Simulation summary

crystal, symmetry, case, theory, remark, result, expt.
GeScSbSe₂Te₂, "I-4m2, #119", "+2.4% uniaxial strain along [001], other dimensions held", PBE, doubtful, "near-Fermi-level density of states (DOS, window half-width ≈ 0.2 eV) 0.190 states/eV per atom", -
Li₂HgPb, "P6₃/mmc, #194", -, r2SCAN, -, ΔE_f -0.27 eV/atom, -
Ta₂Nb₃C₅, "Immm, #71", "+1.5% uniaxial strain along [100], other dimensions held", revPBE, -, calculated electronic band gap 0.00 eV, -
hexagonal InGaO3, P63/mmc, -, r2SCAN, -, ΔE_f -2.00 eV/atom, -
SiSn, "Pm-3m, #221", -, PBEsol, -, ΔE_f 0.38 eV/atom, -
Bi₂TaPO₈, "Cm, #8", -, SevenNet-l3i5 (machine-learned potential), -, ΔE_f -1.84 eV/atom, -
Ti3Cu2Al2, I4mm, "-4.5% biaxial strain in the (001) plane, other dimensions held", PBEsol, -, "near-Fermi-level density of states (DOS, window half-width ≈ 0.2 eV) 0.665 states/eV per atom; strain-induced change in total energy 56.09 meV/atom; mean in-plane normal stress in the tension-positive convention -14.88 GPa", -
Ge₃Hf₃N₈, "P-6, #174", -1% biaxial strain in the (0001) plane, PET-OMat-S+D3(BJ) (machine-learned potential), -, mean atomic volume 14.5 Å³ per atom, -
AgCuNiSn, F-43m, -, PBEsol, -, "near-Fermi-level density of states (DOS, window half-width ≈ 0.2 eV) 0.402 states/eV per atom; mean carrier speed at the Fermi energy 8.218 10⁵ m/s", -
Mg₄Zn₃O₇, "R3m, #160", +0.5% biaxial strain in the (0001) plane, PBEsol, -, mean atomic volume 9.6 Å³ per atom, -
Ge₅Si₉, "R3m, #160", -, Tersoff (force field), -, compression modulus 89 GPa, -
CaCu5-type SrCu₅, -, +3% biaxial strain in the (0001) plane, r2SCAN, -, lattice parameter a 5.401 angstrom; cell length c 3.866 angstrom; D_calc 6.891 g/cm^3; mean nearest-neighbour (NN) spacing 2.589 angstrom; shortest Cu–neighbor distance in the first coordination shell 2.484 angstrom; longest Cu bond length in the first coordination shell 2.701 angstrom, "unstrained SrCu5 (P6/mmm): a = 5.261, c = 4.058 Å (diffraction)"